Simulation summary

Crystal  Symmetry  Case  Method  Remark  Result
GaFe₈  I4/mmm, No. 139  (110) surface  RPBE  -  adsorption energy of O by RPBE -0.67 eV
SrCaS₂O₈  P1̄, No. 2  -  a hybrid's calculation of manganese's light (HSE06 ΔSCF on r2SCAN+U's structure, scaled to measurement)  -  energy of Mn²⁺'s emission 2.53 eV
Ca₂LaCd₂Ge₂O₁₂As  Ibca, No. 73  -  r2SCAN+U, scaled to measurement  -  energy of Mn²⁺'s emission from r2SCAN+U 1.74 eV
GaBa₂SbO₆  Fm3̄m, No. 225  -  hybrid DFT (HSE06)  -  energy of formation -2.2 eV/atom
Au₃CuTi₄  P4mm, No. 99  -  DFT-PBEsol  -  net moment 0.0 μB/atom
W₂TlCs₃S₈  Pc, No. 7  -  HSE06+D3  -  energy of formation -0.9 eV/atom
PdAg₁₆Ca₇Te₁₆  C2/m, No. 12  -  HSEsol  -  net moment 0.0 μB/atom
V2WS4  P-1  -  DFT (r2SCAN)  the magnetic order is undecided  largest atomic moment 2.14 μB; magnetisation 0.14 T; size of the spin polarisation at Fermi level 1 %; lead of parallel spins over the best other order -43 meV per magnetic atom
Zr₃O  R3̄c, No. 167  -  DFT (r2SCAN)  -  net moment 0.0 μB/atom
Ti₅BSb₃  P6₃/mcm, No. 193  -  DFT (r2SCAN)  -  volume 17 Å³/atom
RuCoFe₂  Fm3̄m, No. 225  -  OFR2  -  net moment 2.2 μB/atom
Ru₂Tm₃La₂  I4/mmm, No. 139  -  DFT (r2SCAN)  4f moments left out  net moment 0.0 μB/atom
Al₅C₃N  P6₃/mmc, No. 194  -  evGW0 from r2SCAN  -  least direct gap by evGW0 3.50 eV
TiCaN₂  Pmmn, No. 59  (001) surface  DFT (r2SCAN)  -  surface energy 1.1 J/m2
Tm₃DyO₆  Ibca, No. 73  -  DFT (r2SCAN)  -  energy of formation -4.0 eV/atom
Cs₈S₄H₇Se₃F  Pm, No. 6  -  r2SCAN+rVV10  -  volume 27 Å³/atom